CaMg5Sb4 (P-3m1) (on the lattice of CaMg5As4) was studied in PBE0, where its calculated bandgap energy equals 1.36 eV.
Within rev-vdW-DF2, cinnabar-type HgSe (P3221) is found to have a mean atomic volume of 26.8 Å3/atom. Experimentally, HgSe (F-43m) has a volume of 28.15 Å³/atom (diffraction).
LaIrSiP (P4/nmm) was studied in HSE, where its calculated bandgap energy equals 0.00 eV.
Within mBJ, CuAgZnGeS4 (I-4) is found to have an orientationally averaged effective hole mass (harmonic average) of 0.790 m_0.
Within MEAM (force field), MoPt2-type VPt2 (Immm) (-2.25% biaxial strain in the (010) plane, other dimensions held) (remark: without LO-TO splitting) is found to have a top zone-centre optical mode of 243 cm^-1.
Within DFT-LDA, HfW2N2 (Immm) is found to have a calculated bandgap energy of 0.00 eV.
Sc3NiAl5 (P-62m) was studied in DFT-LDA, where its mean atomic volume equals 16.8 Å3/atom.
Within SCAN, AgInSnTe3Se (P1) (remark: doubtful: it includes the strain energy of another functional's geometry) is found to have a heat of formation of -0.27 eV per atom.
LaPd2Al (R-3m) was studied in MS2, where its mean atomic volume equals 20.5 Å3/atom.
Within PET-OMAD-S+D3(BJ) (machine-learned potential), rhombohedral Bi2Se3 (+2.4% uniaxial strain along [11-20]) (remark: without LO-TO splitting) is found to have a top zone-centre optical mode of 180 cm^-1. In experiments on unstrained Bi2Se3 (rhombohedral, R-3m), the highest zone-centre phonon is 174 cm⁻¹ (Raman spectroscopy).
Within r²SCAN, InRh2NiC (P4/mmm) (on the lattice of MgRh2NiC) is found to have an average nearest-neighbour interatomic distance of 2.114 angstrom and an average nearest-neighbor distance at the 12-coordinate In site of 2.795 angstrom.
Within r²SCAN, RbBaBO3 (C2/m) is found to have a mean atomic volume of 16.5 Å3/atom.
Within GGA-PBEsol, Ta3Nb4 (I4/mmm) (+0.75% biaxial strain in the (110) plane) is found to have a lowest q = 0 optical phonon frequency ν_opt (minus sign if imaginary) of 36.69 cm^-1.
ordered Cs0.5Rb0.5O (Imm2) was studied in DFT-LDA, where its mean atomic volume equals 21.6 Å3/atom.
Within DFT-LDA, Zr2TiNi (P4/mmm) is found to have a density of states N(E) averaged over approximately EF ± 0.2 eV of 0.936 states/eV per atom and a mean Fermi speed of 2.997 10⁵ m/s.
Within r2SCAN+D3(BJ), C3BrN (P2_1/m) (at 2 GPa) (remark: without LO-TO splitting) is found to have a top zone-centre optical mode of 2315 cm^-1.
YFeB2O6 (R-3) was studied in HISS (remark: not the ground state), where its mean atomic volume equals 10.2 Å3/atom.
Within LAK, Pt6Al2B (Fm-3m) is found to have a density of states N(E) averaged over approximately EF ± 0.2 eV of 0.439 states/eV per atom.
PbAg2S2 (P-3m1) was studied in HSE, where its calculated direct band gap equals 1.067 eV.
Within HSE, Ga4B3As7 (R3m) is found to have a calculated bandgap energy of 0.91 eV.
Within GGA-PBEsol, TaRh2Al (I4/mmm) is found to have a unit cell dimension a of 4.030 angstrom, a unit-cell edge length c of 7.165 angstrom, a density of 11.81 g cm⁻³ and an average nearest-neighbour interatomic distance of 2.696 angstrom.
RhCo2Al4 (R-3m) was studied in r²SCAN, where its density of states N(E) averaged over approximately EF ± 0.2 eV equals 0.601 states/eV per atom.
Within PBEsol+D3(BJ), ordered Cd0.25Hg0.25Zn0.5Se (P-42m) is found to have a mean atomic volume of 24.5 Å3/atom.
Within rVV10, Y3BiSe4F4 (P3m1) is found to have a conduction-band effective mass of 0.39 m_0.